Relaxed structures from a DFT study of Rh on Ca's site in CaF2 (Fm-3m)

They can include metastable forms and reference structures, such as a clean host or a free molecule. Learned potentials proposed many of the starting structures, and made any amorphous part.

A periodic cell (Ca19F40Rh, charge +1), relaxed in r2SCAN with forces of up to 0.14 eV/Å left:
60
Lattice="-2.7192 5.4383 8.1575 8.1575 5.4383 2.7192 -8.1575 5.4383 -2.7192" pbc="T T T"
F -6.905 6.43 -1.481
F -4.143 6.815 -1.362
Ca -2.743 2.765 -0.07
Ca -5.406 5.359 0.024
Ca -2.727 8.148 -0.004
F -1.011 9.618 1.226
F 1.379 3.931 1.344
F -6.799 6.793 1.272
F -4.066 6.795 1.317
F -3.985 9.512 1.344
F -1.349 4.036 1.385
F -4.057 4.071 1.393
F 1.333 6.642 1.355
F -1.367 6.838 1.382
F 4.008 6.768 1.378
F 1.607 9.233 1.605
Ca 0.009 2.707 2.706
Ca -2.708 5.444 2.728
Ca 2.747 5.413 2.715
Ca -5.448 8.149 2.686
Ca -2.732 10.886 2.698
Ca 0.075 8.099 2.759
F 6.92 6.688 3.724
F -4.063 6.806 3.961
F -6.875 9.504 4.049
F -1.385 9.518 3.974
F -4.134 9.561 4.025
F -1.382 12.253 3.972
F 1.366 4.067 4.05
F 1.414 6.753 4.106
F 4.155 6.811 4.083
F -4.085 12.246 4.082
F -1.336 4.061 4.159
F -1.334 6.799 4.158
F 1.344 9.509 4.17
F -9.639 9.623 4.403
Ca 0.01 5.427 5.434
Ca -2.795 8.216 5.37
Ca 2.728 8.165 5.446
Ca -5.466 10.9 5.418
Ca -0.009 10.873 5.403
Ca -2.725 13.606 5.426
F -4.326 7.084 6.527
F -1.352 9.475 6.748
F 1.336 12.246 6.739
F -1.37 12.276 6.748
F 1.265 6.801 6.787
F -6.725 9.546 6.754
F 1.349 9.521 6.812
F -4.051 9.671 6.779
F -4.097 12.381 6.788
F -1.706 6.694 6.908
F 4.081 9.521 6.857
Rh -2.716 5.434 8.146
Ca 0.013 8.17 8.134
Ca -2.718 10.876 8.146
Ca 2.686 10.958 8.102
Ca 0.023 13.549 8.204
F 1.427 9.501 9.493
F 4.189 9.887 9.605

A periodic cell (Ca19F40Rh, charge +3), relaxed in r2SCAN with forces of up to 0.16 eV/Å left:
60
Lattice="-2.7192 5.4383 8.1575 8.1575 5.4383 2.7192 -8.1575 5.4383 -2.7192" pbc="T T T"
F -6.999 6.603 -1.557
F -4.198 4.065 -1.325
F -4.199 6.814 -1.324
Ca -2.765 2.794 0.021
Ca -2.763 8.084 0.022
Ca -5.408 5.439 0.078
F -1.16 9.715 1.156
F 1.158 9.714 1.16
F -6.801 6.819 1.268
F -1.352 4.04 1.408
F 1.407 4.041 1.352
F -4.065 4.1 1.422
F -4.065 6.778 1.421
F -1.352 6.837 1.408
F 1.407 6.839 1.354
F -3.986 9.497 1.355
Ca 2.803 5.439 2.704
Ca -5.437 8.158 2.718
Ca 0.027 2.795 2.765
Ca -2.705 5.439 2.805
Ca 0.024 8.086 2.765
Ca -2.795 10.875 2.75
F 6.997 6.604 3.878
F -1.393 9.503 3.959
F 1.357 9.497 3.987
F -1.393 12.254 3.959
F 1.422 4.102 4.069
F 1.422 6.778 4.067
F 4.172 6.818 4.076
F -6.889 9.497 4.084
F -4.14 9.538 4.092
F -4.139 12.216 4.091
F -1.325 4.062 4.2
F -4.075 6.819 4.172
F -1.324 6.814 4.198
F -9.714 9.713 4.283
Ca 0.077 5.44 5.409
Ca -2.739 8.232 5.393
Ca 2.719 8.159 5.438
Ca -0.013 10.876 5.354
Ca -2.742 13.522 5.396
Ca -5.521 10.878 5.455
F 1.348 9.538 6.738
F 1.349 12.217 6.737
F -1.363 12.276 6.75
F 1.269 6.819 6.803
F -4.125 9.478 6.806
F -1.365 9.479 6.751
F -4.125 12.275 6.807
F 4.084 9.496 6.891
F -3.876 6.603 6.997
F -1.558 6.603 6.999
Ca 0.045 8.231 8.137
Ca 2.69 10.877 8.082
Ca 0.046 13.522 8.139
Rh -2.716 5.442 8.158
Ca -2.716 10.878 8.157
F 1.481 9.502 9.484
F 1.481 12.251 9.483
F 4.282 9.714 9.719

A periodic cell (Ca19F40Rh, charge -1), relaxed in r2SCAN with forces of up to 0.22 eV/Å left:
60
Lattice="-2.7192 5.4383 8.1575 8.1575 5.4383 2.7192 -8.1575 5.4383 -2.7192" pbc="T T T"
F -6.66 6.907 -1.242
Ca -2.726 2.735 0.046
Ca -5.456 5.439 -0.015
Ca -2.726 8.141 0.047
F -1.361 4.117 1.346
F -1.361 6.76 1.346
F -4.088 4.083 1.374
F 1.351 4.107 1.353
F 4.076 4.085 1.378
F -6.809 6.788 1.416
F -4.088 6.793 1.375
F 1.351 6.769 1.353
F 4.076 6.791 1.378
F -4.144 9.519 1.352
F -1.491 9.402 1.467
F 1.498 9.407 1.477
Ca 0 2.673 2.676
Ca -2.714 5.438 2.74
Ca 2.697 5.438 2.715
Ca -5.459 8.164 2.714
Ca 0.001 8.203 2.677
Ca -2.7 10.877 2.681
F -1.349 4.051 4.048
F -1.349 6.824 4.048
F 1.338 4.073 4.068
F -4.102 6.816 4.062
F 1.338 6.803 4.068
F 4.014 6.797 4.072
F -9.423 9.429 4.056
F -6.788 9.523 4.074
F -4.074 9.517 4.064
F -1.351 9.537 4.119
F 1.349 9.526 4.135
F -4.075 12.235 4.064
F -1.35 12.215 4.12
F 6.666 6.914 4.186
Ca 0.013 5.438 5.392
Ca -2.71 8.186 5.404
Ca 2.699 8.15 5.434
Ca -5.418 10.876 5.432
Ca -2.71 13.566 5.404
Ca -0.004 10.876 5.471
F 1.369 6.792 6.793
F -4.163 6.889 6.782
F -1.265 6.885 6.775
F -6.734 9.526 6.794
F -4.054 9.522 6.783
F -1.348 9.515 6.816
F 1.363 9.515 6.827
F 4.056 9.498 6.781
F -6.734 12.227 6.794
F -4.054 12.23 6.784
F -1.347 12.237 6.816
F 1.363 12.237 6.828
Rh -2.716 5.438 6.932
Ca 2.705 10.876 8.143
Ca 0.015 8.156 8.209
Ca -2.717 10.876 8.15
Ca 0.015 13.597 8.209
F 3.994 9.423 9.501

A periodic cell (Ca19F40Rh, charge -1, atomic moments summing to 2 μB), relaxed in r2SCAN with forces of up to 0.15 eV/Å left:
60
Lattice="-2.7192 5.4383 8.1575 8.1575 5.4383 2.7192 -8.1575 5.4383 -2.7192" pbc="T T T"
F -6.742 6.85 -1.352
Rh 0.001 0.001 0.001
Ca -2.7 2.688 -0.006
Ca -5.458 5.435 -0.023
Ca 0.001 5.439 0.001
Ca -2.732 8.154 0.005
F -1.36 4.043 1.343
F -4.079 4.069 1.342
F -1.365 6.722 1.318
F 1.349 4.088 1.37
F 4.063 4.092 1.364
F -6.797 6.792 1.366
F -4.095 6.793 1.353
F 1.353 6.794 1.362
F 4.068 6.799 1.364
F -4.164 9.531 1.351
F 1.366 9.468 1.416
F -1.587 9.297 1.581
Ca -0.007 2.69 2.699
Ca -2.725 5.426 2.693
Ca 2.697 5.44 2.716
Ca -5.447 8.158 2.718
Ca -0.015 8.156 2.725
Ca -2.721 10.87 2.736
F -1.372 4.075 4.048
F -1.384 6.782 3.999
F -9.458 9.53 4.027
F 1.328 4.067 4.074
F -4.085 6.793 4.056
F 1.357 6.804 4.084
F 4.059 6.795 4.079
F 6.741 6.787 4.132
F -6.777 9.521 4.08
F -4.074 9.513 4.075
F 1.368 9.522 4.104
F -4.045 12.25 4.085
F -1.345 12.241 4.111
F -1.332 9.535 4.16
Ca 0.003 5.446 5.422
Ca -2.702 8.16 5.433
Ca 2.73 8.158 5.442
Ca -5.413 10.877 5.442
Ca 0.008 10.89 5.467
Ca -2.71 13.627 5.46
F -1.13 7.02 6.578
F -4.083 6.849 6.743
F 1.447 6.786 6.808
F -6.786 9.518 6.795
F -4.07 9.523 6.797
F 1.378 9.523 6.806
F 4.08 9.525 6.793
F -1.353 9.594 6.84
F -6.78 12.224 6.795
F -4.067 12.229 6.789
F 1.361 12.247 6.816
F -1.357 12.274 6.815
Ca 0.015 8.163 8.154
Ca 2.74 10.882 8.182
Ca -0.017 13.628 8.164
F 4.024 9.467 9.511

A periodic cell (Ca19F40Rh, charge -3), relaxed in r2SCAN with forces of up to 0.20 eV/Å left:
60
Lattice="-2.7192 5.4383 8.1575 8.1575 5.4383 2.7192 -8.1575 5.4383 -2.7192" pbc="T T T"
F -5.671 7.909 -0.225
Ca -2.748 2.719 -0.066
Ca -2.861 8.144 -0.091
Ca -5.55 5.582 -0.014
Rh 0.242 11.136 1.192
F -4.136 4.077 1.296
F -1.43 4.09 1.268
F 1.204 4.19 1.309
F -1.365 6.733 1.274
F 1.317 6.84 1.322
F 1.534 9.468 1.342
F -4.159 9.606 1.343
F -4.017 6.757 1.377
F 3.985 6.776 1.383
F -1.686 9.214 1.478
F -6.831 6.734 1.627
Ca -2.699 5.404 2.65
Ca -5.405 8.16 2.637
Ca -0.022 8.256 2.643
Ca 0.139 2.602 2.731
Ca 2.644 5.381 2.679
Ca -2.606 10.883 2.664
F -9.378 9.381 3.918
F -1.377 4.064 3.985
F -4.075 6.762 4.005
F -1.366 6.79 3.964
F 1.333 6.808 4.019
F -6.721 9.481 4.038
F -4.021 9.488 4.015
F -4.043 12.229 4.028
F 1.293 4.125 4.133
F 4.058 6.8 4.057
F 6.711 6.969 4.07
F 1.358 9.478 4.107
F -1.38 12.243 4.143
F -1.372 9.49 4.161
Ca -0.042 5.442 5.425
Ca -2.722 8.089 5.438
Ca 2.704 8.135 5.405
Ca -5.393 10.834 5.351
Ca -2.72 13.633 5.446
Ca -0.025 10.807 5.481
F -4.243 6.909 6.638
F -1.227 6.911 6.606
F -6.712 12.108 6.649
F 1.414 6.744 6.734
F -6.734 9.486 6.721
F -4.053 9.537 6.724
F 4.077 9.505 6.72
F -4.077 12.204 6.728
F 1.347 9.45 6.798
F -1.38 9.505 6.843
F -1.366 12.186 6.801
F 1.372 12.205 6.875
Ca -2.77 10.888 8.112
Ca 0.012 13.601 8.109
Ca 2.73 10.85 8.16
Ca -0.153 8.028 8.29
F 3.934 9.378 9.396
F 1.294 9.57 9.419

A periodic cell (Ca19F40Rh, charge -2, atomic moments summing to 1.1 μB), relaxed in r2SCAN with forces of up to 0.17 eV/Å left:
60
Lattice="-2.7192 5.4383 8.1575 8.1575 5.4383 2.7192 -8.1575 5.4383 -2.7192" pbc="T T T"
F -6.656 6.913 -1.238
Ca -2.742 2.735 0.047
Ca -5.458 5.438 -0.019
Ca -0.005 5.438 0.003
Ca -2.742 8.142 0.047
F -1.377 4.112 1.337
F -1.377 6.764 1.337
F -4.105 4.084 1.357
F 1.323 4.105 1.377
F 4.015 4.098 1.41
F -6.809 6.785 1.421
F -4.105 6.792 1.356
F 1.323 6.771 1.377
F 4.015 6.778 1.41
F -4.149 9.526 1.374
F -1.501 9.401 1.478
F 1.502 9.4 1.481
Ca -0.006 2.667 2.683
Ca -2.722 5.438 2.741
Ca 2.672 5.438 2.738
Ca -5.46 8.169 2.723
Ca -0.006 8.209 2.683
Ca -2.692 10.876 2.709
F -1.343 4.047 3.987
F -4.107 6.819 4.003
F -1.342 6.829 3.988
F -9.269 9.299 3.966
F 1.327 4.067 4.084
F 1.328 6.809 4.084
F 4.009 6.788 4.093
F -6.719 9.53 4.095
F -4.041 9.51 4.074
F -1.34 9.532 4.139
F 1.349 9.53 4.14
F -4.042 12.242 4.074
F -1.34 12.221 4.14
F 6.656 6.914 4.197
Ca -0.038 5.438 5.418
Ca -2.704 8.117 5.434
Ca 2.697 8.145 5.443
Ca -5.383 10.876 5.442
Ca -2.704 13.635 5.434
Ca -0.006 10.876 5.489
F -4.311 7.018 6.687
F -1.113 7.013 6.687
F 4.05 9.495 6.723
F 1.437 6.784 6.814
F -6.731 9.531 6.797
F -4.037 9.548 6.797
F -1.347 9.55 6.846
F 1.369 9.517 6.836
F -6.731 12.221 6.796
F -4.038 12.206 6.797
F -1.347 12.202 6.845
F 1.37 12.236 6.837
Rh -2.711 5.438 6.922
Ca 0.028 8.169 8.214
Ca 2.756 10.876 8.162
Ca 0.029 13.584 8.214
F 3.849 9.299 9.408

A periodic cell (Ca19F40Rh, atomic moments summing to 3 μB), relaxed in r2SCAN:
60
Lattice="-2.7192 5.4383 8.1575 8.1575 5.4383 2.7192 -8.1575 5.4383 -2.7192" pbc="T T T"
F -4.083 4.076 -1.357
F -6.814 6.785 -1.373
F -4.081 6.801 -1.357
Ca -2.709 2.712 0.003
Ca -5.442 5.44 -0.009
Ca 0.001 5.439 0.001
Ca -2.708 8.167 0.002
Rh 0.001 10.876 0.002
F -1.34 9.531 1.345
F 1.345 9.533 1.344
F -4.076 4.08 1.361
F -1.357 4.075 1.364
F 1.363 4.077 1.363
F -6.794 6.8 1.353
F -4.075 6.801 1.363
F -1.358 6.8 1.361
F 1.364 6.804 1.36
F -4.073 9.519 1.359
Ca 0.001 2.712 2.711
Ca -2.719 5.439 2.721
Ca 2.722 5.442 2.721
Ca -5.436 8.158 2.721
Ca 0 8.163 2.713
Ca -2.708 10.876 2.714
F -1.359 4.076 4.084
F 1.36 4.079 4.079
F -4.08 6.798 4.089
F -1.36 6.8 4.083
F 1.361 6.798 4.081
F 4.087 6.8 4.082
F 6.816 6.785 4.067
F -9.533 9.532 4.092
F -6.804 9.516 4.077
F -4.078 9.519 4.078
F -1.357 9.517 4.076
F 1.362 9.518 4.07
F -4.077 12.238 4.08
F -1.359 12.241 4.075
Ca -0.009 5.441 5.444
Ca -2.718 8.154 5.445
Ca 2.719 8.158 5.438
Ca -5.439 10.875 5.438
Ca 0.001 10.878 5.437
Ca -2.718 13.605 5.447
F -4.061 6.783 6.816
F -1.377 6.785 6.814
F 1.356 6.798 6.8
F -4.081 9.513 6.799
F -1.36 9.517 6.798
F 1.357 9.516 6.796
F 4.077 9.516 6.806
F -4.08 12.24 6.796
F -1.361 12.242 6.795
F 1.359 12.237 6.798
Ca -0.009 8.15 8.158
Ca 2.725 10.877 8.167
Ca -0.008 13.605 8.156
F 1.364 9.515 9.516
F 4.096 9.531 9.531
F 1.366 12.241 9.516

A periodic cell (Ca19F40Rh, charge +2, atomic moments summing to 1 μB), relaxed in r2SCAN with forces of up to 0.29 eV/Å left:
60
Lattice="-2.7192 5.4383 8.1575 8.1575 5.4383 2.7192 -8.1575 5.4383 -2.7192" pbc="T T T"
F -6.973 6.643 -1.656
F -4.194 4.061 -1.325
F -4.19 6.81 -1.327
Ca -2.743 2.758 0.018
Ca 0 5.44 0
Rh -0.001 10.868 0.001
Ca -5.414 5.443 0.057
Ca -2.753 8.099 0.061
F 1.064 9.678 1.193
F -6.796 6.82 1.264
F 1.406 6.844 1.348
F -1.358 3.97 1.4
F 1.403 4.033 1.365
F -4.064 4.086 1.396
F -1.36 6.709 1.369
F -4.086 6.774 1.433
F -1.415 9.433 1.403
F -4.11 9.496 1.352
Ca 2.762 5.435 2.702
Ca -0.037 8.111 2.721
Ca -5.453 8.166 2.734
Ca -2.757 10.81 2.733
Ca 0.017 2.78 2.761
Ca -2.712 5.423 2.783
F 6.954 6.476 3.914
F 1.362 9.504 3.98
F -1.379 12.249 3.971
F 1.369 4.107 4.082
F -1.356 6.801 4.079
F 1.404 6.802 4.06
F 4.167 6.798 4.071
F -6.883 9.519 4.088
F -4.122 9.515 4.098
F -1.361 9.516 4.081
F -4.086 12.21 4.077
F -1.338 4.068 4.188
F -4.078 6.813 4.18
F -9.669 9.842 4.242
Ca 0.041 5.506 5.425
Ca 2.736 8.149 5.425
Ca -2.682 8.207 5.435
Ca -0.006 10.894 5.376
Ca -2.735 13.537 5.399
Ca -5.479 10.882 5.457
F 1.369 9.543 6.726
F 1.391 6.82 6.807
F -1.305 6.883 6.758
F -4.122 9.472 6.811
F -1.358 9.606 6.79
F 1.347 12.23 6.763
F -4.122 12.283 6.794
F -1.359 12.346 6.758
F 4.079 9.497 6.894
F -3.776 6.64 6.97
Ca 0.037 8.219 8.099
Ca 2.699 10.874 8.102
Ca 0.026 13.559 8.14
F 1.472 9.507 9.486
F 1.477 12.255 9.484
F 4.251 9.674 9.811

A periodic cell (Ca19F40Rh, charge -5), relaxed in r2SCAN:
60
Lattice="-2.7192 5.4383 8.1575 8.1575 5.4383 2.7192 -8.1575 5.4383 -2.7192" pbc="T T T"
F -3.973 4.12 -1.279
F -6.588 6.983 -1.225
Ca -2.526 2.415 -0.179
Ca -2.611 8.381 -0.12
Ca -5.406 5.448 -0.013
Ca 0.083 5.446 0.083
F -4.112 4.075 1.307
F -1.369 4.055 1.275
F -1.325 6.801 1.317
F -4.04 6.88 1.254
F -6.759 6.769 1.419
F -4.127 9.544 1.443
F 3.828 4.089 1.514
F 3.882 6.715 1.466
F 1.324 6.8 1.493
F 1.528 9.4 1.495
F 1.242 4.173 1.584
F -1.485 9.343 1.652
Ca -2.658 5.411 2.561
Ca 0.033 2.677 2.772
Ca -5.4 8.145 2.836
Ca 0.023 8.2 2.769
Ca -2.654 10.87 2.768
Ca 2.671 5.443 2.856
F -4.029 6.666 3.811
F -1.286 4.104 3.996
F -1.337 6.758 3.961
F -9.196 9.309 3.967
F 4.049 6.794 4.143
F -3.957 9.508 4.057
F 1.366 9.533 4.131
F -6.678 9.595 4.114
F -3.959 12.189 4.109
F 1.361 4.049 4.216
F 1.345 6.822 4.182
F -1.331 9.485 4.276
F -1.314 12.265 4.259
F 6.691 6.946 4.389
Ca -0.05 5.445 5.494
Ca -2.873 7.808 5.505
Ca 2.797 8.157 5.522
Ca -5.266 10.809 5.521
Ca -0.029 10.868 5.534
F -5.232 7.89 5.603
Ca -2.819 13.842 5.566
F -0.964 7.158 6.554
F 4.254 9.494 6.56
F 1.409 9.531 6.726
F 1.3 12.22 6.746
F 1.536 6.713 6.828
F -3.805 9.514 6.841
F -6.684 12.143 6.82
F -3.931 12.166 6.889
F -1.322 12.25 6.944
F -1.142 9.65 7.097
Ca 0.203 8.119 8.184
Ca 2.807 10.871 8.219
Ca 0.149 13.619 8.219
F 3.01 8.52 8.456
Rh 4.673 10.993 10.007

A periodic cell (Ca19F40Rh, charge -4, atomic moments summing to 0.7 μB), relaxed in r2SCAN with forces of up to 0.11 eV/Å left:
60
Lattice="-2.7192 5.4383 8.1575 8.1575 5.4383 2.7192 -8.1575 5.4383 -2.7192" pbc="T T T"
Rh -7.491 5.948 -1.858
Ca -5.523 5.586 -0.069
F -5.54 8.028 -0.056
Ca -2.768 2.709 -0.042
Ca -2.839 8.195 -0.046
F -1.452 4.17 1.227
F -4.152 4.043 1.319
F 1.202 4.17 1.333
F -1.375 6.799 1.258
F 1.31 6.756 1.339
F -3.984 6.733 1.398
F 3.978 6.799 1.38
F -1.555 9.357 1.431
F -4.098 9.608 1.401
F 1.535 9.285 1.503
F -6.838 6.694 1.609
Ca -5.424 8.139 2.587
Ca 0.133 2.541 2.683
Ca 2.63 5.336 2.696
Ca -2.718 5.371 2.651
Ca -0.043 8.201 2.663
Ca -2.638 10.882 2.695
F -1.428 6.752 3.918
F -9.404 9.368 3.911
F -1.39 4.036 3.982
F -4.109 6.764 4.01
F 1.264 6.787 4.027
F 3.913 6.76 4.035
F -4.047 9.482 4.028
F -4.04 12.23 4.026
F -6.721 9.437 4.055
F -1.387 9.473 4.138
F 1.311 9.472 4.139
F 1.273 4.124 4.161
F -1.358 12.177 4.206
F 6.417 7.123 4.327
Ca -0.05 5.421 5.448
Ca -2.752 8.104 5.44
Ca 2.671 8.125 5.399
Ca -5.406 10.835 5.369
Ca -2.716 13.606 5.43
Ca -0.025 10.79 5.513
F -1.073 7.095 6.404
F 1.467 6.691 6.721
F -4.248 6.889 6.655
F -6.736 9.525 6.748
F -4.077 9.519 6.726
F 4.063 9.501 6.721
F -6.615 12.188 6.688
F -4.029 12.178 6.712
F 1.358 9.442 6.815
F -1.413 9.559 6.84
F -1.354 12.209 6.833
F 1.351 12.192 6.874
Ca -2.767 10.887 8.123
Ca -0.008 13.62 8.141
Ca 2.722 10.849 8.157
Ca -0.171 7.985 8.327
F 3.937 9.356 9.367
F 1.322 9.616 9.449

A periodic cell (Ca19F40Rh, charge +2, atomic moments summing to 1 μB), relaxed in r2SCAN with forces of up to 0.14 eV/Å left:
60
Lattice="-2.7192 5.4383 8.1575 8.1575 5.4383 2.7192 -8.1575 5.4383 -2.7192" pbc="T T T"
F -6.941 6.488 -1.495
F -4.115 4.073 -1.37
F -4.183 6.803 -1.347
Ca -2.743 2.763 -0.058
Ca -5.413 5.373 0.049
Ca -0.005 5.433 -0.002
Ca -2.766 8.097 0.023
Rh 0.027 10.826 0.035
F -1.089 9.627 1.214
F -6.81 6.78 1.272
F -1.348 4.006 1.392
F 1.397 3.979 1.354
F -4.062 4.064 1.403
F 1.351 6.738 1.359
F -4.083 6.768 1.355
F -1.37 6.82 1.406
F 4.041 6.782 1.359
F -3.997 9.494 1.357
F 1.348 9.472 1.365
Ca 0.02 2.744 2.739
Ca 2.772 5.415 2.715
Ca -5.457 8.138 2.698
Ca -2.785 10.859 2.742
Ca -2.715 5.423 2.757
Ca 0.041 8.078 2.776
F 6.978 6.603 3.745
F -1.389 12.239 3.945
F -4.073 6.804 4.013
F -1.396 9.499 3.975
F 1.389 4.072 4.06
F 1.427 6.757 4.089
F 4.184 6.808 4.079
F -6.898 9.498 4.071
F -4.164 9.535 4.065
F 1.354 9.479 4.079
F -4.124 12.22 4.09
F -1.334 4.053 4.177
F -1.339 6.795 4.203
F -9.672 9.632 4.357
Ca 0.046 5.42 5.41
Ca -2.806 8.207 5.39
Ca -5.508 10.89 5.436
Ca -0.017 10.852 5.389
Ca -2.728 13.546 5.396
Ca 2.73 8.158 5.451
F -4.21 6.953 6.664
F 1.326 12.236 6.74
F -1.375 12.253 6.744
F 1.245 6.808 6.791
F -1.369 9.441 6.756
F 1.355 9.534 6.776
F -4.102 9.633 6.797
F -4.113 12.366 6.801
F 4.079 9.506 6.899
F -1.698 6.604 6.989
Ca 0.049 8.211 8.142
Ca 2.692 10.958 8.106
Ca 0.01 13.529 8.174
F 1.476 9.5 9.494
F 4.252 9.863 9.692

A periodic cell (Ca19F40Rh, charge -3), relaxed in r2SCAN with forces of up to 0.27 eV/Å left:
60
Lattice="-2.7192 5.4383 8.1575 8.1575 5.4383 2.7192 -8.1575 5.4383 -2.7192" pbc="T T T"
Ca -2.751 2.745 -0.073
Ca -5.574 5.462 -0.136
Ca -2.697 8.198 -0.044
Rh 0.88 0.842 0.466
F -1.383 4.166 1.245
F -4.111 4.095 1.28
F 1.279 6.675 1.322
F -4.075 6.822 1.291
F -1.364 6.786 1.295
F -4.15 9.548 1.331
F 1.354 4.069 1.379
F 4.033 4.124 1.372
F -6.729 6.883 1.419
F -1.565 9.356 1.457
F 1.748 9.046 1.694
F 0.221 11.078 2.327
Ca -0.021 2.561 2.576
Ca -2.723 5.443 2.619
Ca 2.638 5.455 2.694
Ca -5.409 8.187 2.68
Ca -0.032 8.255 2.69
Ca -2.649 10.872 2.699
F -1.384 4.09 3.947
F -9.373 9.361 3.878
F -4.077 6.794 3.988
F -1.41 6.798 4.015
F 3.889 6.779 4.03
F -6.719 9.543 4.026
F -4.048 9.525 4.048
F -4.061 12.258 4.035
F 1.324 4.09 4.061
F 1.257 6.822 4.053
F -1.379 9.508 4.152
F 1.347 9.523 4.214
F -1.373 12.24 4.199
F 6.317 7.138 4.337
Ca -0.026 5.412 5.4
Ca 2.714 8.172 5.39
Ca -5.418 10.921 5.391
Ca 0.022 10.903 5.416
Ca -2.711 13.64 5.412
Ca -2.734 8.132 5.458
F -1.286 6.843 6.648
F -4.258 6.935 6.624
F 1.406 6.809 6.736
F 4.082 9.541 6.701
F -6.677 9.569 6.701
F -4.038 9.571 6.719
F -1.322 9.531 6.782
F 1.387 9.54 6.825
F -4.022 12.219 6.753
F -1.33 12.197 6.823
F -6.696 12.291 6.77
F 1.389 12.26 6.791
Ca -2.704 10.847 8.122
Ca 0.009 13.634 8.109
Ca -0.014 8.134 8.173
Ca 2.729 10.879 8.162
F 3.962 9.411 9.347
F 1.276 12.242 9.486

A periodic cell (Ca19F40Rh, charge -4, atomic moments summing to 0.7 μB), relaxed in r2SCAN with forces of up to 0.12 eV/Å left:
60
Lattice="-2.7192 5.4383 8.1575 8.1575 5.4383 2.7192 -8.1575 5.4383 -2.7192" pbc="T T T"
F -4.052 4.193 -1.272
F -6.626 6.893 -1.193
Ca -2.588 2.56 -0.128
Ca -5.443 5.42 0.032
Ca -2.703 8.202 0.039
Ca 0.04 5.458 0.075
F -4.076 6.77 1.322
F -1.383 6.778 1.341
F -4.077 4.013 1.368
F -1.304 4.125 1.362
F 4.021 4.094 1.433
F -4.15 9.452 1.414
F 1.363 4.083 1.469
F 1.283 6.736 1.498
F -6.767 6.769 1.456
F 3.862 6.77 1.489
F -1.47 9.361 1.575
F 1.5 9.353 1.552
Ca -2.698 5.359 2.672
Ca -2.663 10.861 2.741
Ca 0.042 2.672 2.751
Ca 2.691 5.404 2.819
Ca -0.006 8.167 2.777
Ca -5.438 8.14 2.883
F -4.036 6.691 3.882
F -1.361 6.717 3.968
F -9.325 9.382 4.025
F -3.985 9.559 4.032
F -1.33 4.033 4.052
F -6.771 9.607 4.067
F 1.338 4.049 4.161
F 3.986 6.713 4.178
F 1.336 6.796 4.174
F -1.324 9.476 4.218
F 1.38 9.509 4.194
F -3.966 12.225 4.151
F -1.281 12.19 4.271
F 6.545 7.08 4.49
Ca -0.064 5.444 5.483
F -5.331 8.024 5.546
Ca -2.853 7.961 5.543
Ca 2.768 8.13 5.516
Ca -5.337 10.772 5.496
Ca -0.001 10.811 5.545
Ca -2.666 13.636 5.517
F -0.895 7.2 6.478
F 4.136 9.471 6.765
F -6.695 12.248 6.818
F -4.026 12.203 6.838
F 1.261 12.19 6.786
F 1.557 6.758 6.894
F 1.435 9.489 6.874
F -3.924 9.607 6.873
F -1.349 12.257 6.941
F -1.267 9.639 6.987
Rh -3.478 5.952 7.398
Ca 0.047 8.148 8.223
Ca 0.105 13.655 8.224
Ca 2.783 11.043 8.268
F 3.939 9.31 9.398

A periodic cell (Ca19F40Rh, charge -5), relaxed in r2SCAN with forces of up to 0.16 eV/Å left:
60
Lattice="-2.7192 5.4383 8.1575 8.1575 5.4383 2.7192 -8.1575 5.4383 -2.7192" pbc="T T T"
F -4.02 4.026 -1.246
F -6.575 6.944 -1.016
Ca -2.371 2.558 -0.213
Ca -5.431 5.348 0.006
Ca -2.781 8.116 -0.022
Ca 0.011 5.464 0.07
F -4.076 6.706 1.248
F -1.393 4.075 1.311
F -1.368 6.751 1.318
F -4.129 3.936 1.378
F 3.846 3.893 1.448
F 1.389 6.759 1.413
F -4.169 9.396 1.399
F 1.213 4.115 1.488
F -6.79 6.682 1.53
F -1.54 9.35 1.476
F 1.484 9.339 1.512
F 4.098 6.575 1.565
Ca -2.758 5.31 2.641
Ca -2.741 10.84 2.72
Ca -0.015 2.638 2.763
Ca 2.649 5.311 2.795
Ca -0.047 8.175 2.779
Ca -5.506 8.104 2.866
F -4.177 6.567 3.754
F -1.51 6.781 3.838
F -1.363 4.068 4.009
F 1.28 6.669 4.023
F -9.27 9.247 3.981
F -4.037 9.516 3.996
F -6.768 9.499 4.138
F 1.391 9.492 4.121
F -1.36 9.64 4.059
F 1.316 3.954 4.171
F 3.89 6.628 4.226
F -4.045 12.177 4.168
F -1.318 12.241 4.256
F 6.535 6.956 4.384
Ca -0.315 5.615 5.542
Ca -2.669 8.094 5.496
Ca 2.589 8.055 5.504
Ca -5.381 10.727 5.476
Ca -2.711 13.646 5.532
F -5.144 7.867 5.63
Ca 0.005 10.721 5.55
F -0.187 7.983 5.65
F 4.126 9.37 6.724
F -3.93 9.67 6.824
F -6.735 12.089 6.763
F -4.062 12.2 6.835
F 1.437 6.626 6.901
F 1.506 9.528 6.934
F 1.24 12.14 6.858
F -1.388 12.205 6.901
F -1.333 9.682 6.995
Rh -2.652 6.207 7.255
Ca -0.197 8.017 8.061
Ca 2.938 10.986 8.199
Ca 0.096 13.556 8.245
F 3.786 9.275 9.368
